{"compound": "kyanite (Al2SiO5)", "space_group": "P-1", "system": "Ir substituting for Al (site 1 of 4), 1 in 8", "method": "hybrid DFT (HSE06)", "unit-cell parameter a [Å]": 5.635, "cell length b [Å]": 7.190, "unit-cell edge length c [Å]": 7.875, "doped-site bond distance d_avg, averaged over the 6 nearest neighbours [Å]": 2.029, "ΔV/V (per-atom volumes) [%]": 2.536}
{"compound": "CaBiS2Cl", "space_group": "C2/m, no. 12", "system": "Sb incorporated on the Bi sublattice, substitution level 1/6", "method": "DFT (r2SCAN)", "unit-cell parameter a [Å]": 13.35, "cell length b [Å]": 4.003, "unit-cell edge length c [Å]": 9.999, "doped-site bond distance d_avg, averaged over the 5 nearest neighbours [Å]": 2.764, "ΔV/V (per-atom volumes) [%]": -0.144}
{"compound": "Ta5Pd2 intermetallic", "space_group": "I4/mmm, no. 139", "system": "Hf incorporated on the Ta sublattice (next to 5 Pd and 9 Ta), substitution level 1/25", "method": "DFT (r2SCAN)", "unit-cell parameter a [Å]": 3.290, "unit-cell edge length c [Å]": 22.21, "doped-site bond distance d_avg, averaged over the 14 nearest neighbours [Å]": 3.022, "ΔV/V (per-atom volumes) [%]": 0.512}
{"compound": "Rh2ZnIn2 intermetallic", "space_group": "P4/mbm, no. 127", "method": "DFT (r2SCAN)", "unit-cell parameter a [Å]": 6.532, "unit-cell edge length c [Å]": 4.031}
{"compound": "sodium thiocarbonate (Na2CS3)", "space_group": "C2/c, no. 15", "method": "DFT (r2SCAN)", "unit-cell parameter a [Å]": 10.00, "cell length b [Å]": 6.329, "unit-cell edge length c [Å]": 8.515}
{"compound": "Ag2HgGeTe4", "space_group": "I-4", "method": "DFT (r2SCAN)", "unit-cell parameter a [Å]": 6.416, "unit-cell edge length c [Å]": 12.55, "crystallographic density D_x [g/cm3]": 6.425, "mean nearest-neighbour distance [Å]": 2.694, "mean Te–neighbor distance (4 nearest neighbors) [Å]": 2.760}
{"compound": "TbCoO3", "space_group": "Pnma", "lab value": "a = 5.389, b = 7.405, c = 5.203 Å (0.25 K, neutron powder diffraction, on the paper's own axes)", "method": "DFT (PBEsol)", "unit-cell parameter a [Å]": 5.534, "cell length b [Å]": 7.228, "unit-cell edge length c [Å]": 5.080, "crystallographic density D_x [g/cm3]": 8.690, "mean nearest-neighbour distance [Å]": 1.983, "shortest interatomic distance d_min [Å]": 1.894}
{"compound": "Cu4TiTe4", "space_group": "I-42m", "method": "hybrid DFT (HSE06)", "unit-cell parameter a [Å]": 5.989, "unit-cell edge length c [Å]": 12.12, "crystallographic density D_x [g/cm3]": 6.209, "mean nearest-neighbour distance [Å]": 2.575, "mean Cu–neighbor distance (4 nearest neighbors) [Å]": 2.605}